Calculated properties

Ga1 Se2 (C2/m) by r²SCAN+rVV10 -> formation energy -0.42 eV per atom
O7 Rb2 Sn3 (Pnma) by G₀W₀@r²SCAN -> calculated band gap by G0W0 4.16 eV
orthorhombic BaSi2 (Pnma) by r²SCAN+rVV10 -> volume 28.9 Å³ per atom; vs measured: volume = 29.03 Å³/atom (diffraction)
Fe3 Ni1 Si1 (P2_13) by DFT (r2SCAN) -> bulk modulus 185 GPa
Bi4 In1 S2 Se5 (C2/m) by r²SCAN+rVV10 -> magnetic moment 0.00 μB per atom
alpha-Zr (P63/mmc) by r²SCAN+rVV10 -> bulk modulus 97 GPa; vs measured: bulk modulus = 93.55 GPa (alpha (hcp), hydrostatic synchrotron XRD in diamond anvil cell)
Sr2GaBr (Cmcm) by r²SCAN+rVV10 -> formation energy -1.10 eV per atom
Ca3 O12 Ra1 Ti4 (I4mm) by r²SCAN+rVV10 -> density 4.88 g/cm³, energy above competing phases 59 meV/atom, cohesive energy 6.53 eV/atom
Sr2Fe2O7 (Fd-3m), (110) surface by RPBE -> adsorption energy of Cl by RPBE -0.08 eV
inverse spinel MgFe2O4 (Imma) by r²SCAN+U -> largest atomic moment 3.94 μB, magnetisation 0.00 T, lead of parallel spins over the best other order -211 meV per magnetic atom; vs measured: MgFe2O4 (spinel, Fd-3m): ordered moment = 3.89 μB (for Fe, Fe3+ on tetrahedral A site, 14 mol% Mg on A sites, neutron diffraction), saturation magnetisation = 0.14 T (293 K)
calcite-type VBO3 (R-3c) by r²SCAN+U -> shear modulus 96 GPa, Young's modulus 250 GPa
ZrTi2Al (Amm2) by DFT (r2SCAN) -> formation energy -0.25 eV per atom
Bi1 Mg1 Zr1 (P4/nmm), (1 1 1)-oriented surface by the study of adsorption in HSE06+D4 (starting from r²SCAN's structures) -> adsorption energy of CO by HSE06+D4 -1.621 eV
B7 Mg1 (Imma), F_i by DFT (r2SCAN) (remark: may include the filling of a band) -> binding energy of one added F atom 1.49 eV
Mg2 Pd5 Sb1 (Pbam) by DFT (r2SCAN) -> volume 15.9 Å³ per atom
C1 Co3 Nb3 (Fd-3m) by DFT-PBEsol -> volume 12.5 Å³ per atom
C1 Nb2 (P-3m1), (01-11)-oriented surface by r²SCAN+rVV10 -> surface energy 2.75 J/m²
B4 Co19 Si8 (C2), (1 1 1)-oriented surface by BEEF-vdW, on RPBE's structures -> adsorption energy of O by BEEF-vdW -1.01 eV
Bi3 Cs4 Tl1 (Pmm2) by DFT (r2SCAN) -> magnetic moment 0.00 μB per atom
Co2 Ni1 S4 (Fd-3m) by DFT (r2SCAN) -> bulk modulus 135 GPa
As12 Be8 Mo1 P4 Si7 (P1) by DFT (r2SCAN) (remark: the magnetic order is undecided) -> magnetic moment 0.06 μB per atom
F6 Nb1 Tl1 (R-3) by r²SCAN+rVV10 -> volume 17.1 Å³ per atom
ordered Sn0.5Ge0.5O2 (Cmmm) by hybrid DFT (HSE06) -> calculated least direct gap 3.05 eV
Al1 N3 Ti2 V2 (P6_3/mmc), neutral Va_N, N-rich limit by DFT (r2SCAN) -> formation energy 3.02 eV